First-principles data

With DD-r2SCANH, we obtain for tetragonal AgInSnS4 in I-4 a calculated direct band gap of 2.631 eV. With PET-MAD-S 1.6 (machine-learned potential), we obtain for tetragonal YRh2NiB in P4/mmm (-2% [100] uniaxial strain) a lowest q = 0 optical phonon frequency ν_opt (minus sign if imaginary) of 49.65 cm⁻¹. With WC, we obtain for Sc6InN7 in Immm (remark: doubtful: it includes the strain energy of another functional's geometry) an E_form of -2.0 eV atom⁻¹. With DFT-HSE06, we obtain for rhombohedral MnSc2O in R3m an atomic volume of 16 Å3/atom. Calculations on tetragonal B2PAs in I-42d (-4.5% [110] uniaxial strain) with r2SCAN+D3(BJ) (remark: doubtful) yield a direction-averaged optical dielectric constant of 9.123 and a directionally averaged long-wavelength refractive index of 3.020. With r2SCAN+rVV10, we obtain for rhombohedral BiAsSeTe2 in R-3m an E_form of -0.2 eV atom⁻¹. Calculations on Nb3Ru in Fm-3m (at 10 GPa) with DFT-PBEsol yield a near-Fermi-level density of states (DOS, window half-width ≈ 0.2 eV) of 0.515 states/eV per atom and a ⟨v_F⟩ of 5.797 10⁵ m/s. With DFT-PBEsol, we obtain for NaTlSe2S in Cm a lattice constant a of 8.850 Å, a length of lattice vector b of 7.344 Å, a c lattice constant of 4.241 Å, a ρ of 5.249 g/cm³, a ⟨d_NN⟩ of 2.554 Å and an average S nearest-neighbor distance of 2.274 Å. With DFT-r2SCAN, we obtain for W3S8O in Cmmm (at 2 GPa) a near-Fermi-level density of states (DOS, window half-width ≈ 0.4 eV) of 0.471 states/eV per atom. With PET-OMat-S (machine-learned potential), we obtain for WPt2 in Immm a lowest q = 0 optical phonon frequency ν_opt (minus sign if imaginary) of 99.37 cm⁻¹. Calculations on orthorhombic ZrGeO4 in Cmmm with rigid-ion Morse (force field) (remark: without LO-TO splitting) yield a top zone-centre optical mode of 956 cm⁻¹. In experiments on ZrGeO4 (I41/a), the highest zone-centre phonon is 802 cm⁻¹ (powder, Raman spectroscopy). With DFT-PBEsol, we obtain for cubic K2CaMgF6 in Fm-3m an E_form of -3.4 eV atom⁻¹. With DFT (LDA), we obtain for rhombohedral VS2 in R3m (-3.6% [1-100] uniaxial strain) (remark: doubtful) a lowest q = 0 optical phonon frequency ν_opt (minus sign if imaginary) of 231.5 cm⁻¹. Calculations on cubic Mg6Si2N in Fm-3m with BLYP (remark: doubtful: it includes the strain energy of another functional's geometry) yield an E_form of -0.3 eV atom⁻¹. Calculations on Ta5Re in P4/mmm with DFT-HSE06 yield an atomic volume of 17 Å3/atom. With DFT-r2SCAN, we obtain for CsCl-type FeSi ((111) biaxial strain, ε = -1%) a lowest q = 0 optical phonon frequency ν_opt (minus sign if imaginary) of 316.6 cm⁻¹.